Computed values

Crystal & Symmetry & Case & observed & Functional & Remark & Result \\
\hline
Mn6BGe2 & P-62m & - & - & DFT (LDA) & - & calculated band gap 0.00 eV \\
In$_{3}$GaN$_{4}$ & #221 & - & - & DFT (r2SCAN) & - & bulk modulus 192 GPa \\
Ni$_{2}$PdCuSn$_{4}$ & #164 & - & - & DFT (r2SCAN) & - & volume 18.1 Å³/atom \\
Na2ThSb2 & P-3m1 & - & - & PBEsol+SOC & - & volume 30.9 Å³/atom \\
NiCo$_{5}$Ge$_{3}$ & #193 & - & - & MS-B86bl & doubtful: the run may have ended in a false, metastable or unconverged electronic or spin state & magnetic moment 0.25 μB/atom \\
Pb$_{5}$Ge$_{4}$Si$_{7}$ & #6 & strained +5.4% in shear between [010] and [001] & - & DFT (r2SCAN) & - & mean distance to the nearest neighbour 2.501 Å; shortest distance from Pb to its first shell of neighbours 2.588 Å; longest distance from Pb to its first shell of neighbours 3.517 Å \\
C$_{10}$H$_{6}$B$_{2}$F$_{4}$N$_{4}$ & #12 & at p = 6 GPa & C10H6B2F4N4 (C2/m) at ambient pressure: volume = 11.02 Å³/atom (295 K, diffraction) & r2SCAN+D3(BJ) & - & volume 8.4 Å³/atom \\
Lu$_{2}$Se$_{3}$ & #166 & lattice parameters set to Lu$_{2}$S$_{3}$ values & - & HSE06+D3(BJ) & - & calculated smallest direct gap 2.353 eV; median energy of the optical transitions 5.634 eV \\
Mg$_{3}$CoAu$_{2}$ & #123 & - & - & RPA@r2SCAN & - & formation energy -0.28 eV/atom \\
K5Co2S4Br & I4mm & - & - & DFT (PBEsol) & - & formation energy -0.92 eV/atom \\
MgHg$_{3}$STe$_{3}$ & #38 & - & - & WC & - & calculated band gap 0.00 eV \\
BaCa$_{2}$Pb & #63 & - & - & DFT (r2SCAN) & - & bulk modulus 21 GPa \\
GaS & #139 & - & GaS (P63/mmc): volume = 21.57 Å³/atom (diffraction) & TM & - & volume 17.5 Å³/atom \\
TiWAs & #189 & - & - & MACE-MPA-0 (machine-learned potential) & - & lowest optical phonon at the zone centre (negative if imaginary) 85.45 cm⁻¹ \\
TiAlN$_{2}$ & #166 & - & - & MACE-MPA-0 (machine-learned potential) & - & volume 9.1 Å³/atom \\
PbTiGeO$_{5}$ & #15 & at p = 16 GPa & - & DFT (r2SCAN) & - & calculated band gap 1.92 eV \\